Computed values

Formula, Symmetry, System, Functional, Remark, Result, measured
SnS, Pnma, +1.2% uniaxial strain along [001], r2SCAN, doubtful: it relaxed to a cell whose proportions differ from the given one's by over 8%, mean atomic volume 25.7 Å^3/atom, unstrained SnS (Pnma): volume = 24.54 Å³/atom (diffraction)
trigonal CuAuCo, No. 156, "+3% equibiaxial strain in (11-20), other strain components zero", r2SCAN, -, average nearest-neighbor distance 2.615 Å; d_min(Cu–first shell) 2.566 Å; distance from Cu to its farthest first-shell neighbor 2.860 Å, -
monoclinic Ba2CN2Br2, No. 12, "-1.5% equibiaxial strain in (001), other strain components zero", HSE06, -, calculated energy gap 5.11 eV, -
hexagonal BiInO2, No. 194, -, HSE06, -, minimum optical phonon frequency ω_min at the Γ point (imaginary modes negative) 36.90 cm-1, -
monoclinic Ni2RhY, No. 12, -, optB86b-vdW, -, magnetic moment 0.19 μB per atom, -
orthorhombic Al2GaN3, No. 44, under uniaxial strain of +1.5% in the [001] direction, r2SCAN, -, strain energy per atom 1.383 meV atom⁻¹; uniaxial tensile stress (negative in compression) 2.944 GPa, -
wurtzite AlP, -, -1.6% biaxial strain parallel to (0001), AM05, -, strain energy per atom 6.298 meV atom⁻¹; mean in-plane stress σ∥ (positive = tensile) -3.141 GPa, -
monoclinic ordered Ta0.25Nb0.75As0.25P0.75, No. 8, -, PBEsol, -, polycrystalline longitudinal elastic wave velocity vl 6.550 km/s; transverse acoustic velocity vT in polycrystalline form 3.723 km/s; θD from elastic constants 489.9 K, -